Computed values

Q: What does HSE06 hybrid DFT give for the (010) surface of Rb2PdO2 (Immm) (6.1 Å film)?
A: The computed min. direct gap is 1.217 eV.

In the lab, bulk HfO2 (monoclinic, P21/c) shows a smallest direct gap of 5.61 eV (powder, 300 K, diffuse reflectance).
Task: estimate the DFT-LDA result for the (110) baddeleyite-type hafnium oxide surface (10.8 Å thick layer).
Answer: computed min. direct gap 3.834 eV